Computed values

DFT-r2SCAN predicts that Cd5MgSTe5 (P3m1) (remark: without LO-TO splitting) has a highest Γ-point phonon frequency of 280 cm^-1.
DFT-PBEsol gives intermetallic Nb5Pb3 (Cmmm) (remark: without LO-TO splitting) a highest Γ-point phonon frequency of 221 cm^-1.
EAM (force field) gives intermetallic Mg2Pb3 (R-3m) (remark: doubtful: it relaxed to a cell whose proportions differ from the given one's by over 8%; without LO-TO splitting) a highest Γ-point phonon frequency of 187 cm^-1.
DFT-PBEsol gives the hafnium zirconium titanium oxide HfZr2TiO8 (P-42m) (+1% biaxial strain in the (100) plane) (remark: without LO-TO splitting) a highest Γ-point phonon frequency of 720 cm^-1.
PET-OMAD-S (machine-learned potential) predicts that PbZnSSe (P3m1) (remark: without LO-TO splitting) has a highest Γ-point phonon frequency of 314 cm^-1.
MACE-MPA-0 (machine-learned potential) predicts that the zirconium tantalum nitride Zr2TaN3 (Immm) (remark: without LO-TO splitting) has a highest Γ-point phonon frequency of 460 cm^-1.
rVV10 gives Rh4S3OCl4 (P3m1) (remark: without LO-TO splitting) a highest Γ-point phonon frequency of 469 cm^-1.
DFT-r2SCAN gives RuNiMgGa (F-43m) (remark: without LO-TO splitting) a highest Γ-point phonon frequency of 339 cm^-1.
DFT-r2SCAN predicts that the sodium zinc chloride Na2ZnCl4 (Cmmm) (remark: without LO-TO splitting) has a highest Γ-point phonon frequency of 237 cm^-1.
HISS+SOC predicts that Ra2ZnSeO6 (Fm-3m) (remark: without LO-TO splitting) has a highest Γ-point phonon frequency of 692 cm^-1.
PET-OMat-S (machine-learned potential) gives the barium zirconium manganese oxide Ba2ZrMnO6 (Fm-3m) (remark: not the ground state; without LO-TO splitting) a highest Γ-point phonon frequency of 688 cm^-1.
DFT-r2SCAN predicts that Cu3Au-type CrPt3 (+0.75% biaxial strain in the (001) plane) (remark: without LO-TO splitting) has a highest Γ-point phonon frequency of 209 cm^-1.
DFT-PBEsol predicts that SrPtCuZn (R3m) (remark: without LO-TO splitting) has a highest Γ-point phonon frequency of 227 cm^-1.
DFT-HSE06 predicts that intermetallic Y2PdAg (P4/mmm) (remark: without LO-TO splitting) has a highest Γ-point phonon frequency of 169 cm^-1.
DFT-PBEsol predicts that Tl2HSBr (P21/m) (+2% uniaxial strain along [100]) (remark: without LO-TO splitting) has a highest Γ-point phonon frequency of 2485 cm^-1.
MEAM (force field) gives rock-salt TiC (Fm-3m) (remark: without LO-TO splitting) a highest Γ-point phonon frequency of 695 cm^-1.
PET-OMat-S (machine-learned potential) gives In2TlAl2Sb5 (Imm2) (at 3 GPa) (remark: without LO-TO splitting) a highest Γ-point phonon frequency of 319 cm^-1.
DFT-r2SCAN predicts that Mg2STe (P3m1) (remark: without LO-TO splitting) has a highest Γ-point phonon frequency of 394 cm^-1.
DFT-r2SCAN predicts that P2Te5 (Fdd2) (remark: doubtful: it relaxed to a cell whose proportions differ from the given one's by over 8%; without LO-TO splitting) has a highest Γ-point phonon frequency of 331 cm^-1.
DFT-PBEsol predicts that intermetallic Ta2NbRu6Pt3 (C2/m) (remark: without LO-TO splitting) has a highest Γ-point phonon frequency of 237 cm^-1.
r²SCAN+D3(BJ) gives the copper indium selenide CuInSe2 (Pm) (at 0.5 GPa) (remark: without LO-TO splitting) a highest Γ-point phonon frequency of 226 cm^-1. In experiments on CuInSe2 (I-42d) at ambient pressure, the highest zone-centre phonon is 212 cm⁻¹ (unpolarised far-infrared reflectivity).
DFT-PBEsol predicts that monoclinic AlNbO4 (C2/m) (remark: without LO-TO splitting) has a highest Γ-point phonon frequency of 921 cm^-1.
DFT-PBEsol predicts that the titanium copper germanide Ti2CuGe (P4/mmm) (on the lattice of Ti2CuSn) (remark: without LO-TO splitting) has a highest Γ-point phonon frequency of 286 cm^-1.
DFT-PBEsol gives PbCdSTe (Cm) (remark: without LO-TO splitting) a highest Γ-point phonon frequency of 217 cm^-1.